Calculated properties

TlVSe2O8 [C2/m] by DFT-r2SCAN => ΔE_f -1.2 eV per atom
Cu2HoGdO2Se2 [P4mm] by DFT-r2SCAN => m_e* (∥ ab) 0.25 mₑ, electron m* (∥ c) 0.42 mₑ
Ag2Pd [I4/mmm] by DFT-r2SCAN => mean ε2 over 800–2500 nm (interband only, no Drude term) 9.9
Pd8Si2As [C2/m] by DFT-r2SCAN => nearest-neighbour bond length d(Pd–Si) 2.33 Å, nearest-neighbour bond length d(Pd–As) 2.50 Å
Co2FeCl6 [Ibam] by r²SCAN+U+rVV10 => largest spin magnetic moment in an atom-centered sphere 3.50 μB, ΔE (lowest non-altermagnetic order minus lowest altermagnetic order) -6.9 meV per magnetic atom
CoPO5H [P-1] by r²SCAN+U => electron effective mass m_e* at 25° to [110] 4.8 mₑ, electron effective mass m_e* at 12° to [1−11] 12 mₑ, electron effective mass m_e* at 11° to [1−1−1] 18 mₑ
Au5ZrSc4 [Pmmm] by DFT-r2SCAN => nearest-neighbour bond length d(Sc–Au) 2.84 Å, nearest-neighbour bond length d(Zr–Au) 2.96 Å
AlK2CsAs2 [Ibam] by r²SCAN+rVV10 => electron band mass 0.23 mₑ
FeMnTl2Cl6 [C2/m] by r²SCAN+U+rVV10 => ΔE_f -1.3 eV per atom
LuIr3B2 [P6/mmm] by DFT-r2SCAN => CIE 1976 lightness 79, a* -2, CIELAB b* 8, C* value in CIELAB color space 9
RhY2Ge2 [P4/mbm] by DFT-r2SCAN => Im ε_inter at ħω = 0.5 eV 22, Im ε_inter at ħω = 0.75 eV 17, Im ε_inter at ħω = 1 eV 17, Im ε_inter at ħω = 1.25 eV 22, Im ε_inter at ħω = 1.5 eV 13, Im ε_inter at ħω = 2 eV 15
Co2Tl3Br8 [P-1] by r²SCAN+U+rVV10 => volume 32 Å3/atom
Rb2TlAg2Br7 [I4/mmm] by r²SCAN+rVV10 => calculated fundamental gap including spin–orbit effects 0.00 eV
NaFe(PO4)F [Pbcn] by r²SCAN+U => volume 13 Å3/atom [measured: volume = 12.87 Å³/atom (293 K, diffraction)]
VIn2Cl2F2 [C2/m] by r²SCAN+U+rVV10 => largest spin magnetic moment in an atom-centered sphere 2.20 μB
K2MnCl4·2H2O [I-42m] by r²SCAN+U => volume 17 Å3/atom
TaZrCN [R3m] by DFT-r2SCAN => stiffness matrix element C11 522 GPa, stiffness matrix element C12 165 GPa, stiffness matrix element C13 183 GPa, stiffness matrix element C33 488 GPa, stiffness matrix element C44 199 GPa, stiffness matrix element C14 36.0 GPa
C26H34N8NiO6S2 [P-1] by r²SCAN+rVV10 => electron band mass 38.00 mₑ
Cs4Fe2S5 [P-1] by r²SCAN+rVV10 => bulk modulus B 21 GPa
AlMnEu3S7 [P63] by DFT-r2SCAN => Eu magnetic moment 6.50 μB, Mn magnetic moment 3.49 μB
IrScBa2O6 [Fm-3m], iridium-193 Mössbauer spectra by DFT-r2SCAN => Ir isomer shift δ (vs. Ir metal) -0.17 mm/s, ΔE_Q(Ir) 0.00 mm/s
AlRu2Y2 [C2/c] by DFT-r2SCAN => mean Bader effective charge Q_B of Y 1.57 e, mean Bader effective charge Q_B of Ru -2.16 e, mean Bader effective charge Q_B of Al 1.17 e
Cu3As [Pmmn] by DFT-r2SCAN => V_zz at the As nucleus 2.33 ×10²¹ V/m², EFG asymmetry parameter η at the As site 0.75, absolute value of eQV_zz/h at the arsenic nucleus 17.5 MHz, maximum arsenic nuclear quadrupole resonance (NQR) frequency 9.55 MHz
NiTi(PO4)2 [R3] by DFT-HSE06 => calculated band gap 3.6 eV
BaSO4 [Pnma] by DFT-r2SCAN => m*_h,b 6.5 mₑ, m_h* (∥ c) 8.4 mₑ, a-axis hole effective mass 21 mₑ
AlMgNaH6 [P42nm] by DFT-r2SCAN => density of states effective mass for electrons 0.40 mₑ, effective density of states for electrons at T = 300 K 6.4e+18 cm⁻³, gap to the next-higher conduction band 1.23 eV, hole effective mass m_p* 2.2 mₑ, DOS effective mass m*_DOS (holes) 7.4 mₑ, effective density of states at the valence band edge at 300 K 5e+20 cm⁻³
thortveitite-type Mg2As2O7 by DFT-r2SCAN => density of states effective mass for electrons 0.42 mₑ, effective density of states for electrons at T = 300 K 6.9e+18 cm⁻³, gap to the next-higher conduction band 3.40 eV, hole effective mass m_p* 2.3 mₑ, DOS effective mass m*_DOS (holes) 3.2 mₑ, effective density of states at the valence band edge at 300 K 1.4e+20 cm⁻³
La6Ir3Te [P21/m] by DFT-r2SCAN => ρλ along the worst axis 63.7 ×10⁻¹⁶ Ω m²
YCdCr2O8 [I-4m2] by DFT-HSE06 => calculated E_g^dir 1.71 eV
Nb5Si4 [P63/mcm] by DFT-r2SCAN => ρλ along the worst axis 21.4 ×10⁻¹⁶ Ω m²
CaCu4Ga [Cmmm] by DFT-r2SCAN => CIE 1976 lightness 86, a* 2, CIELAB b* 14, C* value in CIELAB color space 14
In2AgSbTe2 [I-4m2] by GW (G₀W₀@HSE06) => calculated E_g^dir 0.63 eV, VBM quasiparticle weight Z 0.76, CBM quasiparticle weight Z 0.78